Sn2GeSiO8 (Cmmm), +1.5% biaxial strain in the (001) plane
functional: PBE
volume: 11 Å³ per atom

Ta<sub>2</sub>CSi (Pmm2)
functional: PET-MAD-S 1.6 (machine-learned potential)
formation energy: -0.3 eV per atom

ordered Mg<sub>0.5</sub>Zn<sub>0.5</sub>O (P3m1), (0001)-plane biaxial strain: +1.5%, cell clamped out of plane
functional: PBE+D3
energy relative to the unstrained cell: 3.711 meV/atom
mean in-plane stress, positive in tension: 4.123 GPa

Zr<sub>9</sub>WMn<sub>3</sub>Ni (P6<sub>3</sub>/mmc)
functional: PBE
lattice constant a: 8.686 Å
lattice constant c: 8.125 Å

germanium (Ge) (Pm-3m), under an applied pressure of 10 GPa
functional: GFN1-xTB (tight binding)
volume: 18 Å³ per atom
experiment: Ge (Fd-3m) at ambient pressure: volume 22.64 Å³/atom (298 K, diffraction)

TmLa2Mn9Ga6 (P6/mmm)
functional: PBE
formation energy: -0.2 eV per atom

Cd<sub>3</sub>SeTe<sub>2</sub> (P3m1), ordered P3m1 structure with 33% unlike-atom pairs
functional: bond-order (force field)
volume: 32 Å³ per atom

Pb6S3SeTe2 (P2/m), +3% biaxial strain in the (001) plane
functional: PBE
longest distance from S to its first shell of neighbours: 3.162 Å
strain normal to the (001) plane: -3.126 %

AgCu<sub>2</sub>Ti (F-43m)
functional: PBEsol
formation energy: 0.1 eV per atom

2H-aluminum phosphide, under an applied pressure of 1.5 GPa
functional: GFN1-xTB (tight binding)
volume: 21 Å³ per atom

ordered Si<sub>2.5</sub>Ge<sub>0.5</sub>N<sub>4</sub> (Pm)
functional: LDA
mean electron effective mass: 0.51 electron masses

rutile GeO2 (P42/mnm)
functional: LDA
volume: 9 Å³ per atom
experiment: volume 9.21 Å³/atom (diffraction)

lutetium (Lu) (P6<sub>3</sub>/mmc)
functional: PBE+SOC
density of states within about 0.2 eV of the Fermi level: 1.646 states/eV per atom
mean Fermi velocity: 2.962 10⁵ m/s

Ba<sub>3</sub>Ti<sub>2</sub>SnO<sub>9</sub> (Cmmm), under an applied pressure of 2.5 GPa
functional: r2SCAN
volume: 13 Å³ per atom

Mn3Ag2Cu5 (P4/mmm), -0.8% biaxial strain in the (001) plane
functional: LDA
density of states within about 0.2 eV of the Fermi level: 0.682 states/eV per atom
spin polarisation near the Fermi level: -57.67 %
largest spin moment on one atom: 3.173 μB

ordered Cd<sub>0.5</sub>Zn<sub>0.5</sub>Te (P3m1), (0001) biaxial strain, ε = -0.8%
functional: HSE06@PBE
calculated smallest direct gap: 1.641 eV

K<sub>2</sub>Sn<sub>2</sub>Se<sub>5</sub> (C2/c)
functional: LDA
mean electron effective mass: 0.45 electron masses

ZrNbMo<sub>2</sub>N<sub>4</sub> (P2/m), (001) biaxial strain, ε = -1.5%
functional: rev-vdW-DF2
density of states within about 0.2 eV of the Fermi level: 0.305 states/eV per atom

wurtzite indium antimonide (P6<sub>3</sub>mc)
functional: PBE
remark: without LO-TO splitting
highest zone-center phonon frequency: 166 cm⁻¹
experiment: InSb (zinc blende, F-43m): highest zone-centre phonon 180 cm⁻¹ (Raman spectroscopy)

ordered MgS<sub>0.5</sub>Se<sub>0.5</sub> (P3m1)
functional: PBE
calculated smallest direct gap: 2.774 eV

CuAu-I ordered In<sub>0.5</sub>Ga<sub>0.5</sub>As (P-4m2), (001) biaxial strain, ε = +1.6%
functional: r2SCAN
volume: 26 Å³ per atom

cubic lithium sulfide
functional: PBEsol
lattice constant a: 5.655 Å
density: 1.687 g/cm³
mean distance to the nearest neighbour: 2.449 Å
shortest distance from S to its first shell of neighbours: 2.449 Å
longest distance from S to its first shell of neighbours: 2.449 Å
experiment: a = 5.708 Å (antifluorite), density 1.7 g/cm³

ilmenite TiFeO<sub>3</sub> (R-3), (0001) biaxial strain, ε = +2.4%
functional: PBE
lattice constant a: 5.206 Å
lattice constant c: 13.77 Å
density: 4.677 g/cm³
mean distance to the nearest neighbour: 1.955 Å
shortest distance from O to its first shell of neighbours: 1.923 Å
longest distance from O to its first shell of neighbours: 2.183 Å
experiment: unstrained TiFeO3 (R-3): a = 5.088, c = 14.082 Å (powder X-ray diffraction); unstrained TiFeO3 (ilmenite, R-3): density 4.8 g/cm³ (specific gravity)

boron nitride (BN) (P-6m2), (0001) biaxial strain, ε = +1.5%
functional: vdW-DF
remark: without LO-TO splitting
highest zone-center phonon frequency: 1260 cm⁻¹
experiment: unstrained BN (hexagonal, AA' stacking, P63/mmc): highest zone-centre phonon 1366 cm⁻¹ (Raman spectroscopy)

ordered W<sub>0.75</sub>Mo<sub>0.25</sub>O<sub>3</sub> (Pmm2)
functional: PBEsol
lattice constant a: 5.302 Å
lattice constant b: 10.60 Å
lattice constant c: 3.956 Å
density: 6.267 g/cm³
mean distance to the nearest neighbour: 1.818 Å

NbBiO5 (Cc)
functional: r2SCANh
calculated band gap: 1.6 eV

PbHgSSe (Pmm2), under an applied pressure of 6 GPa
functional: PBE+D3
calculated band gap: 0.0 eV

manganese phosphorus trisulfide (MnPS<sub>3</sub>) (C2/m), (001) biaxial strain, ε = +2.4%
functional: optB88-vdW
calculated smallest direct gap: 1.218 eV
experiment: unstrained MnPS3 (C2/m): band gap 3.0 eV

Al<sub>7</sub>P<sub>4</sub>As<sub>3</sub> (R3m)
functional: PET-OMat-S (machine-learned potential)
volume: 22 Å³ per atom

ordered In<sub>0.5</sub>Ga<sub>0.5</sub>Te (I222), (001) biaxial strain, ε = -4.5%
functional: PET-MAD-S 1.6 (machine-learned potential)
remark: without LO-TO splitting
highest zone-center phonon frequency: 215 cm⁻¹

ordered Ba<sub>0.5</sub>Ca<sub>0.5</sub>SnO<sub>3</sub> (P4/mmm)
functional: PBE
density: 6.057 g/cm³
mean distance to the nearest neighbour: 2.217 Å
lattice constant a: 4.123 Å
lattice constant c: 8.238 Å
mean distance from the Ca site to its 12 nearest neighbours: 2.872 Å

LaPt<sub>2</sub>Si (R-3m)
functional: PW91
density of states within about 0.2 eV of the Fermi level: 0.446 states/eV per atom
mean Fermi velocity: 6.192 10⁵ m/s